Calculated properties

GLLB-SC gives BaHf2O6Sn (Pmm2, #25) (+1.6% biaxial strain in the (001) plane) a calculated minimum direct band gap of 4.971 eV.

PET-OMat-S (machine-learned potential) gives Ga3Y (Pm-3m, #221) (on the lattice of YAl3) a G_Hill of 34.73 GPa, an E_Hill of 88.40 GPa, a single-crystal elastic constant C11 of 113.3 GPa, a single-crystal elastic constant C12 of 40.48 GPa, a single-crystal elastic constant C44 of 33.65 GPa and a ν_VRH of 0.273.

PBEsol predicts that Al8BC5 (R-3m, #166) (+1.6% uniaxial strain along [0001]) (remark: doubtful) has an average DOS within approximately ±0.4 eV of the Fermi level of 0.150 states/eV per atom.

optB88-vdW gives CGeSn2 (P-4m2, #115) an average DOS within approximately ±0.2 eV of the Fermi level of 0.141 states/eV per atom.

PBE gives LiNbO3-type magnesium metastannate (-1% uniaxial strain along [0001]) (remark: doubtful; without LO-TO splitting) a highest Γ-point phonon frequency of 618 cm^-1.

SCAN predicts that YSc6InN8 (C2/m) has a calculated electronic band gap of 0.81 eV.

rev-vdW-DF2 gives Pt2SeTe3 (C2/m) a mean atomic volume of 24.8 Å3/atom.

EAM (force field) gives Al9Ta2Ti (Fmmm, #69) (+0.5% biaxial strain in the (001) plane) an E_strained − E_unstrained of 0.389 meV per atom and an average in-plane stress (tensile positive) of 0.723 GPa.

When InSb (F-43m) is measured, the volume is 33.98 Å³/atom (diffraction). PBEsol gives InSb (indium antimonide) (R-3m, #166) (remark: doubtful: the k-mesh, or the interpolation on it, may be too coarse) a mean atomic volume of 26.2 Å3/atom.

PBE+SOC gives a nanosheet of MoS4Ta (+1% uniaxial strain in its plane, at right angles to a shortest lattice vector, other dimensions held) a work function Φ of 5.95 eV.

PET-OMat-S (machine-learned potential) gives Bi2CrV (P-3m1, #164) a mean atomic volume of 23.1 Å3/atom.

In experiments on TiB2 (P6/mmm), the volume is 8.59 Å³/atom (diffraction). r2SCAN predicts that AlB2-type titanium diboride (P6/mmm, #191) has a mean atomic volume of 8.5 Å3/atom.

PBE predicts that Co2CuRu3 (Pm, #6) (-1% uniaxial strain along [010]) has a mean atomic volume of 12.6 Å3/atom.

PBE+D3(BJ) predicts that Sn2Te8TiZr (P2/m, #10) (+1.6% biaxial strain in the (100) plane, other dimensions held) has an average DOS within approximately ±0.4 eV of the Fermi level of 0.563 states/eV per atom, an E_strained − E_unstrained of 2.968 meV per atom and an average in-plane stress (tensile positive) of 1.144 GPa.

r2SCAN predicts that Cd3SSe2 (I-4m2, #119) has a G_Hill of 15.73 GPa, an E_Hill of 43.06 GPa, a single-crystal elastic constant C11 of 81.54 GPa, a single-crystal elastic constant C12 of 34.26 GPa and a single-crystal elastic constant C13 of 48.93 GPa.

PW91 gives As2InTl (P4/mmm, #123) an average DOS within approximately ±0.2 eV of the Fermi level of 0.397 states/eV per atom and an average vF of 7.877 10⁵ m/s.